According to DFT-PBEsol, the (110) rutile-type silica surface (14.8 Å film) has a theoretical minimum direct energy gap of 3.903 eV. In experiments on bulk SiO2 (P42/mnm), the optical gap is 8.75 eV (single crystal, 290 K, optical absorption threshold).